First-principles data

When Hf₂GaC [#160] is calculated with hybrid DFT (HSE06), the single-crystal elastic constant C13 is 62.67 GPa, the single-crystal elastic constant C33 is 278.9 GPa, the single-crystal elastic constant C44 is 92.36 GPa, the Poisson's ratio νH in the Hill approximation is 0.201, the polycrystalline longitudinal elastic wave velocity vl is 5.093 km/s and the aggregate shear-wave velocity VS is 3.115 km/s.
When Cs2Li4WO6 [P-3m1] is calculated with LDA+U, the direction-averaged hole mass mh (harmonic mean) is 2.088 m₀.
When MnCo₃ [#187] is calculated with DFT-PBEsol (remark: doubtful), the single-crystal elastic constant C12 is 180.6 GPa, the single-crystal elastic constant C13 is 114.7 GPa, the single-crystal elastic constant C33 is 479.8 GPa, the single-crystal elastic constant C44 is 124.9 GPa, the maximum site-projected spin moment is 1.404 Bohr magnetons and the E_MAE (easy axis > 0) is 0.028 meV atom⁻¹. Measurements on Co0.75Mn0.25 (alloy, Fm-3m) find an ordered moment of 0.6 μB (for Co, average moment).
When ordered PtTiMo₀.₅W₀.₅S₆ [#5] is calculated with rev-vdW-DF2, the calculated density is 5.622 g/cm^3, the average nearest-neighbor distance ⟨dNN⟩ is 2.368 Å, the cell parameter a is 12.76 Å, the length of lattice vector b is 10.27 Å, the lattice parameter c is 5.787 Å and the lattice parameter β (conventional cell) is 116.3 degrees.